First-principles data

rhombohedral Pd2CuSn4 (R-3m), (10-10) in-plane biaxial strain of -0.8%
functional: r2SCAN meta-GGA
remark: without LO-TO splitting
top zone-centre optical mode: 222 cm⁻¹

Sr3Bi2O8 (R-3m)
functional: r2SCAN+D3(BJ)-ATM
heat of formation: -1.9 eV per atom

orthorhombic SBr (Aea2)
functional: PET-OMat-S+D3(BJ) (machine-learned potential)
remark: doubtful: it relaxed to a cell whose proportions differ from the given one's by over 8%
softest optical mode frequency at q = 0 (negative if unstable): 31.76 cm⁻¹

rhombohedral CdTl4P4S (R3m), cell parameters taken from CdIn4P4S
functional: r2SCAN meta-GGA
remark: without LO-TO splitting
top zone-centre optical mode: 330 cm⁻¹

cubic LuCu4In (F-43m), +3.6% biaxial strain in (001), no Poisson relaxation
functional: r2SCAN meta-GGA
electronic density of states near the Fermi level (within about 0.2 eV): 0.116 states/eV per atom
strain energy E_s: 30.14 meV atom⁻¹
avg. in-plane stress (+ = tension): 8.177 GPa

triclinic Co3Pt6NiPd2 (P-1)
functional: DFT (PBEsol)
electronic density of states near the Fermi level (within about 0.4 eV): 1.271 states/eV per atom
spin polarisation near the Fermi level: -53.67 %
Hill shear modulus: 107.4 GPa
Young's modulus (Voigt–Reuss–Hill average): 281.9 GPa
highest zone-center phonon frequency of the computed cell: 249.0 cm⁻¹
highest spin moment of any atom: 2.007 μ_B

TiAl3 (Pmmm), on the lattice of NiAl3
functional: SCAN
calculated VBM–CBM gap: 0.0 eV
observed: unstrained TiAl3 (phase not stated): band gap 0 eV (metallic, no gap)

Ca2LaNbO6 (R-3)
functional: B3LYP+SOC
calculated lowest direct bandgap: 5.470 eV

monoclinic ordered BBr0.5I2.5 (Pm)
functional: PET-OMat-S+D3(BJ) (machine-learned potential)
bulk modulus K: 6 GPa

hexagonal chromium(II) sulfide (P63/mmc)
functional: DFT-LDA
remark: not the ground state; doubtful: it relaxed to a cell whose proportions differ from the given one's by over 8%
V/N: 12 Å³/atom
observed: volume 14.81 Å³/atom (diffraction)

trigonal TiHfAu (P-3m1)
functional: r2SCAN meta-GGA
volumetric mass density: 12.93 g/cc
average distance from each atom to its closest neighbor: 2.789 Å
cell length a: 4.701 Å
length of lattice vector c: 5.680 Å
avg. NN distance at the Hf site (14 neighbors): 3.043 Å

tetragonal Ga4SiGeTe2 (I-4)
functional: HISS+SOC
calculated VBM–CBM gap: 1.4 eV